{"formula": "CrP4 (chromium tetraphosphide)", "sg": "C2/c, no. 15", "case": "(001) slab, thickness t = 10.6 Å", "xc": "PBEsol+DMFT", "largest lasting moment of a d shell in the paramagnet [μB]": 1.575, "largest instantaneous moment of a d shell [μB]": 2.362}
{"formula": "TiS3 (titanium trisulfide)", "sg": "P21/m, no. 11", "xc": "vdW-DF-cx", "calculated widest gap near the Fermi level [eV]": 0.219, "calculated gap between filled and empty levels [eV]": 0.219, "measured": "band gap = 1.0 eV"}
{"formula": "CuCd2GaS4", "sg": "Cm", "case": "(010) surface, 7.8 Å film", "xc": "SevenNet-0 (machine-learned potential)", "surface energy [J/m2]": 0.25}
{"formula": "Hf3RhCo2Al3", "sg": "P-62m", "xc": "SevenNet-0 (machine-learned potential)", "bulk modulus [GPa]": 140}
{"formula": "Pb4S3Te", "sg": "Cm, no. 8", "case": "neutral V_{S} (4-fold site), 32-atom host supercell, chemical potentials taken from the elemental phases", "xc": "PET-MAD-S 1.6 (machine-learned potential)", "remark": "doubtful: it includes the strain energy of another functional's geometry", "formation energy [eV]": 2.57}
{"formula": "Fe2Ir9Rh", "sg": "P4/mmm, no. 123", "case": "neutral Ir_{Fe}, 48 atoms/cell", "xc": "PBEsol", "remark": "doubtful", "density of states within about 0.4 eV of the Fermi level [states/eV per atom]": 1.060, "spin polarisation near the Fermi level [%]": 5.83, "net spin moment of the cell [μB]": 8.226, "largest spin moment on one atom [μB]": 2.241}
{"formula": "Al3AsP2", "sg": "Cmc21, no. 36", "case": "Pb_{Al} (site 2 of 3), 1 out of 36", "xc": "LDA", "calculated widest gap near the Fermi level [eV]": 1.058, "calculated gap between filled and empty levels [eV]": 0.000}
{"formula": "NiSeO4 (nickel selenate)", "sg": "Cmcm, no. 63", "case": "Te_{Se}, 1 out of 6", "xc": "r²SCAN", "lattice constant a [Å]": 5.466, "lattice constant b [Å]": 8.204, "lattice constant c [Å]": 6.295, "mean distance from the doped site to its 4 nearest neighbours [Å]": 1.827, "change in volume per atom [%]": 1.519}